DFT results

Au$_4$AgSn in Cmmm; PET-MAD-S 1.6 (machine-learned potential); heat of formation: -0.01 eV atom⁻¹
Mg2NiO3 in P-3m1; hybrid DFT (HSE06); theoretical energy gap: 5.07 eV
CH$_8$N$_4$O$_4$S in P$\bar{1}$, external pressure of 1.5 GPa; DD-r²SCANH; theoretical minimum direct band gap: 9.427 eV
AuGaSnSe4 in I-4; MACE-MPA-0 (machine-learned potential); minimum optical phonon frequency ω$_{min}$ at the Γ point (imaginary modes negative): 24.74 1/cm
SrV$_2$O$_6$ in P$\bar{3}$1m; B3LYP; theoretical energy gap: 3.30 eV
Cr3S4 in R-3; SevenNet-0 (machine-learned potential); bulk modulus B: 39 GPa
CoPt12Pd3 in P4/mmm; DFT (PBEsol); density of states N(E) averaged over approximately E$_F$ ± 0.4 eV: 1.427 states/eV per atom; electron spin polarization in an energy window around E$_F$: -11.89 %; largest local magnetic moment (spin contribution): 2.051 μB
NaCl-type LiH; AM05; volume: 8.1 Å³/atom [experiment: volume 8.45 Å³/atom (diffraction)]